Compound & Space group & System & Method & Remark & Result & observed \\
\hline
GeSbTe & No. 12 & - & rev-vdW-DF2 & - & ΔH_f 0.1 eV atom⁻¹ & - \\
B2RuY & No. 62 & - & r2SCAN & - & ΔH_f -0.6 eV atom⁻¹ & - \\
half-Heusler TiPtSn & F-43m & - & r2SCAN+rVV10 & - & B_0 156 GPa & - \\
F5LiTl4 & No. 87 & - & r2SCAN & - & ΔH_f -2.1 eV atom⁻¹ & - \\
AuPt2Zn4 & No. 166 & start: r²SCAN & G₀W₀@r2SCAN & - & τ_e at 2 eV (G₀W₀) 13.0 fs; G0W0 electron inelastic scattering length at 2 eV 14.9 nm; hot-hole lifetime at 2 eV (G0W0) 13.6 fs; hot-hole inelastic mean free path λ_h at 2 eV from one-shot GW 4.7 nm; G0W0 electron inelastic scattering length at 5 eV 3.0 nm & - \\
MgTe3Zn2 & No. 36 & wavelength: 248 & HSE06 with independent particles, at long wavelengths & - & n(0) (HSE06, IPA) 2.49; Δn(ω→0) (IPA on HSE06 bands) 0.023 & - \\
N8Si6Sr & No. 44 & - & DD-r2SCANH with spin-orbit coupling & - & calculated VBM–CBM gap 5.4 eV & band gap 3.6 eV (powder, diffuse reflectance edge) \\
Mg4O5V & No. 166 & - & r2SCAN+U & - & total magnetic moment per atom 0.0 μB per atom & - \\
Cu2In2MgS5 & No. 8 & temperature: 600, bands: hse06, doping: 19 & Boltzmann transport at a constant relaxation time (r2SCAN's bands fitted to HSE06's, with spin-orbit coupling) & - & CRTA Seebeck coefficient α at n_h = 10¹⁹ cm⁻³ and T = 600 K 404 μV/K; hole conductivity effective mass at 600 K and a carrier concentration of 10¹⁹ cm⁻³ 0.92 mₑ; Fermi surface complexity factor at a hole concentration of 10¹⁹ cm⁻³ and 600 K 1.4; power factor S²σ at optimal hole doping at 600 K for a relaxation time of 10 fs 13.2 μW/(cm K²); best-axis power factor S²σ at optimal hole doping at 600 K for a relaxation time of 10 fs 32.4 μW/(cm K²); ratio of the maximum p-type power factor along the best axis to the worst-axis power factor at the same carrier concentration and 600 K 25.4 & - \\
LiNbRb2Se4 & No. 70 & - & r2SCAN+rVV10 with independent particles and HSE06's gap, at 589 nm & - & birefringence Δn at 589 nm for a photon energy below the direct gap 0.140; n at 589 nm (for ħω < direct E_g) 2.38 & - \\
MnO6SrTe & No. 149 & - & r2SCAN & without LO-TO splitting & ω_max(Γ) 699 1/cm & - \\
Al4Ta11 & No. 10 & - & r2SCAN & - & B_0 185 GPa & - \\
Ba3CuZn3 & No. 12 & - & r2SCAN & - & E_p,mid/E_p,max of the three principal plasma energies 0.90; solar absorptance of a flat surface 37 %; light transmittance τ_v of a layer of thickness 200 nm under daylight illumination 0.00 %; −ε′/ε″ (555 nm) 0.74; reflectance (555 nm) 60 %; absolute reflectance anisotropy between polarizations at 555 nm 12 points & - \\
Na5Au10Ga16 & P63/m & (10-10) surface & r2SCAN & - & surface energy 0.7 J m-2 & - \\
Ba3ZnO4 & R-3c & - & HSE06 & - & ε(0) 27 & - \\
YFe5Ga7 & Imm2 & - & r2SCAN & - & cell volume per atom 15 Å³ per atom & - \\